Simulation summary

In experiments on CaNiN (P42/mmc), the volume is 14.98 Å³/atom (diffraction).
Task: estimate the PBEsol result for CaNiN in P4/mmm.
Answer: V/N 14.5 Å^3/atom

Q: What does r2SCAN give for orthorhombic NiAl2Cu3 in Pmmm?
A: The V/N is 12.0 Å^3/atom.

Q: What does PET-MAD-S 1.6 (machine-learned potential) give for orthorhombic Sr2Cu3O5 in Immm (biaxial ε∥ = -1.5%, (001) plane)?
A: The V/N is 12.1 Å^3/atom.

Q: What does rev-vdW-DF2 give for trigonal Cs6OTe2 in P-3m1 (pressure: 0.5 GPa)?
A: The V/N is 40.1 Å^3/atom.

In the lab, C10H20MgO12 (P-1) shows a volume of 8.84 Å³/atom (296 K, diffraction).
Q: What does r2SCAN+D3(BJ) give for triclinic C10H20MgO12 in P-1?
A: The V/N is 8.3 Å^3/atom.

Task: estimate the PBEsol result for tetragonal Sc6Cu2ZnAg3 in I4mm.
Answer: V/N 18.2 Å^3/atom

Q: What does PBEsol give for monoclinic Zr3Ir2Si4 in C2/m?
A: The V/N is 16.2 Å^3/atom.

Task: estimate the r2SCAN result for trigonal CoPdAu2In in P3m1 (-2% axial strain in the [0001] direction).
Answer: V/N 18.1 Å^3/atom